Simulation summary

thallium telluride Tl2Te5 [I4/m, #87]; DFT-PBE (remark: doubtful); mean electron mass: 0.14 electron masses
ordered Cd0.5Zn0.5Ga2O4 [F-43m, #216], +2% [001] uniaxial strain; GFN1-xTB (tight binding); energy relative to the unstrained cell: 0.766 meV/atom; uniaxial stress, positive in tension: 1.059 GPa
TaMoGeSi3 [Amm2], +0.75% biaxial strain in the (001) plane; DFT-PBEsol; volume: 14 Å³ per atom
ilmenite magnesium metastannate, ε_biax = -1.5% in the (0001) plane, all other strains zero; rigid-ion Morse (force field); energy relative to the unstrained cell: 6.716 meV/atom; mean in-plane stress, positive in tension: -6.513 GPa
ordered ZnS0.875Se0.125 [P3m1, #156], +3% [0001] uniaxial strain; PBE0@PBE; calculated band gap: 3.4 eV
ZrSSe, sheet; DFT (LDA); ionization potential: 5.9 eV
NbW3CN3 [Cm, #8], -1.5% biaxial strain parallel to (001); MACE-MPA-0 (machine-learned potential); energy relative to the unstrained cell: 10.21 meV/atom; mean in-plane stress, positive in tension: -10.80 GPa
Au-Pd-Sn compound AuPdSn2 [P-31m, #162]; rSCAN; volume: 21 Å³ per atom
cadmium zinc oxide Cd5ZnO6 [P-3m1, #164]; r2SCAN+D4; calculated band gap: 0.2 eV [experimental value: Cd5ZnO6 (alloy, Fm-3m): optical gap 2.88 eV (film, optical absorption)]
Ti-Ru-Al compound TiRu3Al6 [Amm2, #38], -1% biaxial strain parallel to (010); PET-MAD-S 1.6 (machine-learned potential); volume: 14 Å³ per atom
NiPt [R-3m], +2.4% uniaxial strain along [0001], other dimensions held; DFT-PBEsol; calculated band gap: 0.0 eV [experimental value: unstrained Pt0.5Ni0.5 (alloy, disordered fcc, Fm-3m): band gap 0 eV (a metal, no gap)]
lanthanum lutetium oxide La3LuO6 [Pm, #6]; DFT-HSE06; calculated smallest direct gap: 5.569 eV
ordered BaZr0.5Ti0.5O3 [P4mm, #99], +2% [100] uniaxial strain; rigid-ion Morse (force field) (remark: doubtful); lowest optical phonon at the zone centre (negative if imaginary): 103.7 cm⁻¹
gold copper vanadium telluride AuCuV2Te4 [P-6m2, #187]; DFT-PBE; energy of formation: -0.1 eV per atom
Ba2TiSiO6 [Fm-3m]; WC (remark: doubtful); hole mass (harmonic mean over directions): 1.201 m_e
rubidium tin lead iodide Rb2SnPbI6 [P4/mmm, #123]; DFT-PBEsol; density: 4.405 g/cm³; mean distance to the nearest neighbour: 3.335 Å; lattice constant a: 8.741 Å; lattice constant c: 6.208 Å; mean distance from the Rb site to its 12 nearest neighbours: 4.377 Å